| Formula | Space group | System | measured | Method | Remark | Result |
|---|---|---|---|---|---|---|
| Ag2Si2Sr | No. 139 | - | - | r²SCAN | - | density of electronic states g(E) within roughly 0.2 eV on either side of the Fermi level 0.286 states/eV per atom |
| Cd2Zn2STe3 | R3m | - | - | HSE | - | computed minimum direct energy gap 0.936 eV |
| FeS3U | No. 63 | uniaxial strain ε = +2.4% along [001] | - | SevenNet-l3i5 (machine-learned potential) | - | V/N 16.7 Å3/atom |
| CuFeSb | No. 129 | - | - | rVV10 | - | mL (most magnetic element) 0.083 μ_B; ν (Hill average) 0.308; polycrystalline longitudinal sound velocity 4.317 km/s; shear sound speed (polycrystalline) 2.273 km/s; Debye characteristic temperature from elastic data 297.3 K |
| Mo3Ta5 | No. 123 | - | - | GGA-PBEsol | doubtful: it relaxed to a cell whose proportions differ from the given one's by over 8% | V/N 16.6 Å3/atom |
| YSc3Pd8Cu4 | Immm | -1.5% uniaxial strain along [001] | - | r²SCAN | - | first-shell Cu bond distance (max.) 2.901 Å; average lateral strain 0.498 % |
| GeSi5Ti3 | No. 5 | - | - | r²SCAN | - | Debye characteristic temperature from elastic data 700.9 K |
| ordered Cs0.75Na0.25Se | No. 71 | - | - | GGA-PBEsol | - | E_f -0.90 eV/atom |
| ordered Ta0.5Nb0.5W | No. 47 | - | - | vdW-DF-cx | - | V/N 16.6 Å3/atom |
| AuC2N3 | No. 63 | - | - | GAM | - | conduction-band effective mass 0.33 mₑ |
| GaPu | No. 139 | - | - | PBEsol+D3(BJ)-ATM | doubtful: it relaxed to a cell whose proportions differ from the given one's by over 8% | E_f -0.40 eV/atom |
| CaF6Ti | No. 225 | +2% equibiaxial strain in (001) | - | GGA-PBEsol | doubtful: the result may have an error that comes from the set-up or the analysis | conduction-band effective mass 4.57 mₑ |
| VW3Se8 | Pmm2 | - | - | r2SCAN+D3(BJ) | - | density 8.398 g/cm³; avg. NN distance rNN 2.510 Å; unit-cell edge length a 3.303 Å; unit-cell edge length b 12.90 Å; c 5.730 Å; average V-site bond length (6 nearest neighbors) 2.484 Å |
| kesterite CdCu2GeSe4 | - | - | - | r²SCAN | - | V/N 23.2 Å3/atom |
| V3Cr4Si | Pmmm | - | - | GGA-PBEsol | - | E_f -0.18 eV/atom |
| Nb3Co8Ag | P3m1 | at 12 GPa | - | r²SCAN | - | net magnetic moment μ 0.73 Bohr magnetons per atom |
| Cd3Mg2Te5 | R3m | +2.4% biaxial strain in the (0001) plane | - | PET-OMAD-S (machine-learned potential) | - | energy difference ΔE with respect to the unstrained lattice 7.810 meV/atom; average in-plane normal stress (+ tensile, − compressive) 1.540 GPa |
| Cl2GeLa2 | No. 166 | - | - | r2SCAN+D3(BJ) | - | conduction-band effective mass 0.42 mₑ |
| KLaO6Sn2 | No. 123 | - | - | MACE-MPA-0 (machine-learned potential) | - | V/N 13.8 Å3/atom |
| L12 Pd3Ti | - | - | volume = 13.94 Å³/atom (diffraction) | mBEEF | - | V/N 14.6 Å3/atom |
| Fe4MgTi3 | No. 166 | - | - | GGA-PBEsol | - | shear sound speed (polycrystalline) 3.588 km/s; Debye characteristic temperature from elastic data 513.0 K |
| Hf2O8TiV | No. 25 | - | - | r²SCAN | - | V/N 12.5 Å3/atom |
| ordered Zr0.5Ti0.5Ir3 | No. 225 | uniaxial strain ε = +0.8% along [001] | - | GGA-PBEsol | - | V/N 14.7 Å3/atom |
| ordered Rb0.5NaLi1.5P | No. 166 | - | - | HSE | - | computed minimum direct energy gap 1.906 eV; mh* (harmonic average over directions) 0.842 mₑ |